Computed values

Cd1 Mg2 S4 Zn1 in I-4 by DFT-PBEsol -> longitudinal sound speed in the polycrystalline material 5.243 km s⁻¹, transverse wave speed cT in a polycrystalline solid 2.500 km s⁻¹, θD from the mean sound velocity 297.9 K
Mg1 Ni1 Pd1 Sc1 in F-43m by HISS (remark: without LO-TO splitting) -> top zone-centre optical mode 286 cm⁻¹
Ag1 Sn3 in P4/mmm by DFT (r2SCAN) -> single-crystal elastic constant C44 1.83 GPa, orientationally averaged unscreened plasma frequency 8.798 eV, in-plane Drude plasma frequency 8.905 eV, Drude plasma frequency for light polarized along c 8.580 eV, direction-averaged ρλ 8.425 10⁻¹⁶ Ω m², basal-plane ρλ 8.553 10⁻¹⁶ Ω m²
Ag1 F6 K1 Ti1 in P312 by BLYP (remark: without LO-TO splitting) -> top zone-centre optical mode 557 cm⁻¹
LiTiRhGe in F-43m by DFT-PBEsol -> isotropic shear modulus μ (Hill approximation) 78.03 GPa, Hill-averaged Young's modulus 200.8 GPa, single-crystal elastic constant C11 212.7 GPa, single-crystal elastic constant C12 128.6 GPa, single-crystal elastic constant C44 117.9 GPa
B2 S3 in Cmc21 by DFT (r2SCAN) (remark: without LO-TO splitting) -> top zone-centre optical mode 719 cm⁻¹
F6 In1 Ta1 in Fm-3m by DFT (r2SCAN) -> electron effective mass 3.31 mₑ
B1 Br3 in P63/m, at 2 GPa by rVV10 -> atomic volume 25.9 Å³ per atom; vs observed: B1 Br3 (P63/m) at ambient pressure: volume = 30.65 Å³/atom (diffraction)
Cl6 K1 Li1 Pd1 in P312 by DD-RSH-CAM -> computed band-gap energy 4.26 eV
Al4 As1 Te3 in I4/mmm by optPBE-vdW -> formation energy per atom -0.23 eV per atom
SnB2TiO6 in R-3 by MACE-MPA-0 (machine-learned potential) -> lowest ω_opt(Γ) (< 0 if imaginary) -59.78 cm⁻¹
Ca1 Cl6 Ge1 Na2 in R3, at 0.5 GPa by DFT (r2SCAN) -> lowest ω_opt(Γ) (< 0 if imaginary) 80.24 cm⁻¹, average high-frequency dielectric constant 3.132, isotropically averaged refractive index n(λ → ∞) 1.770, double refraction (ne − no) 0.004
Au1 Cu2 In1 Sn2 in P-4m2 by HISS -> atomic volume 20.1 Å³ per atom
In1 Rh3 in Pm-3m, on the lattice of Pt3In by HISS -> density of states N(E) averaged over approximately EF ± 0.2 eV 0.608 states/eV per atom, mean magnitude of the group velocity on the Fermi surface 5.112 10⁵ m/s
Ti4Ru3Cu in Pmmm, on the lattice of Ti4Co3Cu by TPSS -> density of states N(E) averaged over approximately EF ± 0.2 eV 0.603 states/eV per atom
CaB2C2 in Pnnm by revTPSS -> formation energy per atom -0.27 eV per atom